Simulation summary

DFT-LDA predicts that tin titanium nitride (SnTiN2) (R-3m) (at 15 GPa) has an average volume per atom of 10.9 Å^3/atom.

PBE+U gives CaMn3Zr4O12 (Im-3) an average volume per atom of 12.7 Å^3/atom.

DFT (PBEsol) gives scandium aluminum oxide (Sc3AlO6) (Cm) an average volume per atom of 11.2 Å^3/atom.

rVV10 predicts that Ca2 F8 Ge1 Sn1 (P4mm) has an average volume per atom of 14.4 Å^3/atom.

GFN1-xTB (tight binding) predicts that InGa3P4 (R3m) (+2.4% uniaxial strain along [1-100]) has an average volume per atom of 23.4 Å^3/atom.

Experiment gives unstrained K2S3 (Cmc21) a volume of 27.08 Å³/atom (diffraction). r2SCAN+D3(BJ)-ATM gives potassium sulfide (K2S3) (Cmc21) (-3% biaxial strain in the (001) plane) an average volume per atom of 25.7 Å^3/atom.

PET-MAD-S 1.6 (machine-learned potential) gives S1 Se2 Sn3 (Immm) an average volume per atom of 26.5 Å^3/atom.

DFT (r2SCAN) gives sodium vanadium oxide (Na2VO3) (Cmc21) an average volume per atom of 13.7 Å^3/atom.

DFT (PBE) gives sodium zinc phosphide (NaZnP) (P4/nmm) (-1.5% uniaxial strain along [001]) an average volume per atom of 19.0 Å^3/atom.

optB88-vdW gives Mo1 Nb1 Se2 Te2 (P-6m2) (-2% biaxial strain in the (0001) plane) an average volume per atom of 24.4 Å^3/atom.

When Si (Fd-3m) is measured, the volume is 20.02 Å³/atom (diffraction). GFN1-xTB (tight binding) gives open-framework Si (Si24) an average volume per atom of 23.7 Å^3/atom.

MACE-MPA-0+D3(BJ) (machine-learned potential) gives zinc tin oxide (Zn3Sn5O8) (P4mm) an average volume per atom of 16.8 Å^3/atom.

In the lab, PbO (P4/nmm) shows a volume of 19.83 Å³/atom (295 K, diffraction). vdW-DF-cx predicts that lead oxide (PbO) (P63mc) (remark: doubtful: it relaxed to a cell whose proportions differ from the given one's by over 8%) has an average volume per atom of 21.2 Å^3/atom.

Experimentally, LiNbO2 (P63/mmc) has a volume of 9.66 Å³/atom (diffraction). DFT (PBEsol) gives lithium niobium oxide (LiNbO2) (P63/mmc) an average volume per atom of 9.4 Å^3/atom.

In experiments on NiSi2 (Fm-3m) at ambient pressure, the volume is 13.17 Å³/atom (diffraction). DFT (PBEsol) predicts that CaF2-type NiSi2 (at 8 GPa) has an average volume per atom of 12.5 Å^3/atom.

In the lab, Zr (Im-3m) shows a volume of 23.72 Å³/atom (diffraction). DFT (PBEsol) predicts that omega-Zr has an average volume per atom of 22.6 Å^3/atom.

In experiments on unstrained BiOBr (P4/nmm), the volume is 20.64 Å³/atom (diffraction). PBE+D3(BJ) predicts that tetragonal BiOBr (P4/nmm) (+1.6% biaxial strain in the (001) plane) has an average volume per atom of 21.0 Å^3/atom.

PET-OMAD-S (machine-learned potential) gives NaMg14Nb (P-6m2) an average volume per atom of 22.0 Å^3/atom.

vdW-DF2 gives HfTi3 (Imm2) (+1.2% uniaxial strain along [100]) an average volume per atom of 19.5 Å^3/atom.

DFT (PBE) predicts that Ge1 O8 Si3 (Immm) has an average volume per atom of 8.5 Å^3/atom.

When Rb2PtC2 (P-3m1) is measured, the volume is 26.08 Å³/atom (diffraction). DFT (PBE) gives rubidium platinum carbide (Rb2PtC2) (P-3m1) an average volume per atom of 27.2 Å^3/atom.

SevenNet-l3i5+D3(BJ) (machine-learned potential) gives tantalum niobium bromide (Ta3Nb3Br16) (Cm) an average volume per atom of 25.5 Å^3/atom.

DFT (PBE) predicts that Mg17Ho2Co4 intermetallic (I-42m) has an average volume per atom of 20.8 Å^3/atom.

As measured, Bi (R-3m) has a volume of 35.38 Å³/atom (diffraction). DFT-LDA predicts that Bi (P63/mmc) has an average volume per atom of 30.4 Å^3/atom.

MS2 gives TiCoNi2Al2 intermetallic (Amm2) (at 8 GPa) an average volume per atom of 11.8 Å^3/atom.

As measured, InAs (F-43m) has a volume of 27.79 Å³/atom (diffraction). DFT (PBE) gives wurtzite InAs (P63mc) an average volume per atom of 29.4 Å^3/atom.

Experimentally, unstrained TiFe2 (P63/mmc) has a volume of 13.00 Å³/atom (diffraction). EAM (force field) gives C14 Laves phase TiFe2 (+3.6% uniaxial strain along [0001]) an average volume per atom of 13.5 Å^3/atom.

revPBE gives tungsten rhenium oxide (WReO6) (P4/mmm) an average volume per atom of 13.9 Å^3/atom.

PET-OMat-S (machine-learned potential) predicts that CuPt-ordered Ga2PAs (R3m) has an average volume per atom of 22.3 Å^3/atom.

DFT (PBEsol) predicts that tantalum niobium vanadium carbide (TaNb3V2C6) (C2/m) has an average volume per atom of 10.3 Å^3/atom.

DFT-LDA gives Ge1 Mo1 Si1 (I4mm) (+1.6% biaxial strain in the (001) plane) an average volume per atom of 14.1 Å^3/atom.

In the lab, unstrained Tl2SnCl6 (Fm-3m) shows a volume of 27.53 Å³/atom (diffraction). MACE-MPA-0 (machine-learned potential) predicts that Tl2SnCl6 (Fm-3m) (-2.4% biaxial strain in the (001) plane) has an average volume per atom of 29.1 Å^3/atom.